Calculated properties

WCo₂ (space group No. 139) by GGA-PBE -> calculated band gap 0.00 eV
TaNbW₂Mo₂ (space group No. 38), uniaxial strain ε = -1% along [010] by GGA-PBE -> calculated band gap 0.00 eV
Ba2TiVS6 (space group P-3m1) by WC -> calculated band gap 0.00 eV
Sn₂OH₂ (space group No. 12) by HSE06@PBE -> calculated band gap 0.79 eV
HfOS (space group No. 198) by PBE0@PBE -> calculated band gap 4.77 eV
ZrTiV2O8 (space group C222), -1.5% uniaxial strain along [100], other dimensions held by r²SCAN -> calculated band gap 0.00 eV
W3CrO12 (space group Pmm2), on the lattice of W3MoO12 by WC (remark: doubtful) -> calculated band gap 0.00 eV
ZrO₂ (space group No. 29), uniaxial strain ε = +0.8% along [001] by r2SCAN0 -> calculated band gap 6.58 eV; vs experiment: unstrained ZrO2 (phase not stated): band gap 5.7 eV (approximate)
Sn3Se4Te2 (space group P-3m1) by LDA -> calculated band gap 0.00 eV
4H-SiC, under biaxial strain of +1% in the (112̄0) plane by GW (G0W0 from PBEsol) -> calculated band gap 2.94 eV; vs experiment: unstrained SiC (4H, P63mc): band gap 3.2 eV (indirect)
Fe₃CoB₄ (space group No. 6), uniaxial strain ε = -1.2% along [010] by GGA-PBEsol -> calculated band gap 0.00 eV
ordered Ge₀.₈₁₂₅Si₀.₁₈₇₅ (space group No. 8), uniaxial strain ε = -0.5% along [010] by GGA-PBEsol (remark: doubtful: the gap is so narrow that the bands may be crossed or inverted) -> calculated band gap 0.08 eV
D019 Ti₃Al, [0001], [11̄00] shear strain component = +1.2% by HSEsol -> calculated band gap 0.00 eV; vs experiment: unstrained Ti3Al (P63/mmc): band gap 0 eV (metallic, no gap)
ordered Mg₀.₄Cd₀.₆O (space group No. 44) by r2SCAN+rVV10 -> calculated band gap 0.92 eV
ordered In₀.₇₅Ga₀.₂₅As (space group No. 38), pressure: 4 GPa by GGA-PBE -> calculated band gap 0.00 eV; vs experiment: In0.75Ga0.25As (alloy, F-43m) at ambient pressure: band gap 0.57 eV (13 K, photoluminescence)
Cs₂PbGeI₆ (space group No. 123) by HSE06 -> calculated band gap 1.46 eV